DFT results

formula & space group & case & method & V/N [A^3/atom] & expt. \\
\hline
SeO$_{2}$ & Pmc2$_{1}$ & - & r2SCAN+D3(BJ) & 14.0 & SeO2 (P42/mbc): volume 14.75 Å³/atom (286 K, diffraction) \\
Tl$_{2}$HgSnS$_{4}$ & C2 & - & PBEsol & 26.0 & - \\
ZrVTi2Si4 & Pmmm & - & PET-OMat-S (machine-learned potential) & 15.2 & - \\
SrCuInS$_{3}$ & Cmcm & -1% uniaxial strain along [001] & MACE-MPA-0+D3(BJ) (machine-learned potential) & 20.1 & - \\
MgZr$_{3}$P & Pm$\bar{3}$m & - & MACE-MPA-0 (machine-learned potential) & 23.5 & - \\
L12 Fe$_{3}$Pt & - & -0.5% biaxial strain in the (111) plane & EAM (force field) & 11.9 & unstrained Fe3Pt (Pm-3m): volume 14.49 Å³/atom (diffraction) \\
KCdCO$_{3}$F & P$\bar{6}$m2 & - & r2SCAN & 14.0 & volume 14.44 Å³/atom (293 K, diffraction) \\
MnFe$_{5}$CoGe & P2/m & +3% biaxial strain in the (100) plane & SevenNet-0 (machine-learned potential) & 12.1 & - \\
Mg$_{3}$Nb$_{2}$O$_{8}$ & C2/m & -3% uniaxial strain along [100] & r2SCAN & 11.6 & - \\
Sr$_{2}$BiSbO$_{2}$S$_{3}$ & P1 & - & MACE-MPA-0 (machine-learned potential) & 23.0 & - \\
TaW6Ru & P4/mmm & - & rev-vdW-DF2 & 15.9 & - \\
MgLaPtIn$_{3}$ & Pmma & -3% biaxial strain in the (001) plane & r2SCAN & 22.4 & - \\
Lu$_{6}$In$_{2}$O & Fm$\bar{3}$m & - & PET-MAD-S 1.6 (machine-learned potential) & 23.0 & - \\
Ti5MnRh4 & P4/mmm & - & HSE03 & 14.3 & - \\
Fr$_{2}$NiH$_{4}$ & I4/mmm & at 4.5 GPa & r2SCAN & 19.4 & - \\
Hf$_{2}$SnGeO$_{8}$ & Immm & - & r2SCAN & 11.6 & - \\
Sc3Hf2ZrRu3Ir3 & Imm2 & -0.75% biaxial strain in the (010) plane & PBEsol & 16.3 & - \\
In$_{6}$AlP$_{2}$Sb$_{5}$ & R3m & - & r2SCAN & 31.5 & - \\
WNi$_{4}$Al$_{3}$ & I4/mmm & -1% uniaxial strain along [001] & r2SCAN+rVV10 & 12.2 & - \\
SrPdP$_{6}$ & C2/m & - & PET-OMat-S (machine-learned potential) & 22.3 & - \\
half-Heusler ErNiSb & F-43m & +2% biaxial strain in the (110) plane & HSE06 & 21.2 & unstrained ErNiSb (F-43m): volume 20.55 Å³/atom (diffraction) \\
WAl & I4$_{1}$/amd & - & MACE-MPA-0 (machine-learned potential) & 15.0 & - \\
Ba$_{2}$SeTe & P4/nmm & - & PBEsol & 44.2 & - \\
Sc$_{4}$ZnCdGa$_{2}$ & P4/mmm & - & PBEsol & 18.8 & - \\
ZrNbMn$_{2}$ & I4$_{1}$/amd & no spin & PBEsol & 14.6 & - \\
MoCl3 & Pm-3m & - & SevenNet-0 (machine-learned potential) & 32.3 & MoCl3 (C2/c): volume 22.32 Å³/atom (diffraction) \\
In2Ga5P6Sb & R3m & +2.25% biaxial strain in the (0001) plane & HSE06 & 23.8 & - \\
Mg$_{3}$Hg$_{4}$Se$_{2}$Te$_{5}$ & R3m & +1.6% uniaxial strain along [0001] & PET-OMat-S (machine-learned potential) & 33.9 & - \\
ZrNiAs & Cmcm & +1.6% biaxial strain in the (001) plane & r2SCAN+D3(BJ) & 16.8 & - \\
SnTe2 & Pa-3 & started as Pbca & r2SCAN+rVV10 & 35.7 & - \\
ZrTiSe$_{2}$H$_{2}$Br$_{2}$ & R3m & -1.5% biaxial strain in the (0001) plane & PET-OMat-S+D3(BJ) (machine-learned potential) & 17.1 & - \\
α-Mg$_{2}$V$_{2}$O$_{7}$ & - & - & r2SCANh & 11.6 & volume 11.74 Å³/atom (diffraction) \\